When Ni-diopside (CaNiO6Si2) is calculated with r2SCANh, the magnetic moment per atom is 0.00 Bohr magnetons per atom.
When interstitial cobalt (Co_i) in orthorhombic calcium lutetium oxide CaLu2O4 in Pnma, No. 62 is calculated with the study of a defect (r2SCAN, against HSE06's band edges), the ΔEf of the defect at midgap under optimal growth conditions for its formation is 3.81 eV and the formation energy of the interstitial with the Fermi level at midgap, referenced to the pure element is 3.81 eV.
When Th3P4-type La3Te4 is calculated with r2SCAN+rVV10, the volume is 32.2 Å^3/atom. As measured, it has a volume of 31.79 Å³/atom (diffraction).
We ran r2SCAN on trigonal gallium aluminum oxide Ga4Al2O9 in P-3c1, No. 165 and found that its ionisation energy of a hydrogen-like donor is 33.8 meV, its donor Bohr radius is 16.8 Å and its ε_static (point-charge screening) is 12.6.
When SmMn6Sn6 in P6/mmm is calculated with r2SCAN, the formation energy E_f of the most favorable swap defect between two different elements is 1.38 eV.
When monoclinic Mg2P2Se6 in C2/m, No. 12 is calculated with r2SCAN+rVV10, the ΔHf is -0.73 eV/atom.
When interstitial boron (B_i) in cubic hafnium niobium carbide HfNb3C4 in Pm-3m, No. 221 is calculated with r2SCAN, the binding energy of an extra boron atom to the host lattice is -2.70 eV, the volume change on inserting one B atom is 8.7 Å³ and the B-induced change in net cell magnetic moment (one atom added) is 0.00 Bohr magnetons.
We ran r2SCAN+rVV10 on cubic europium yttrium oxide EuY2O4 in Fd-3m, No. 227 and found that its compression modulus is 122 GPa.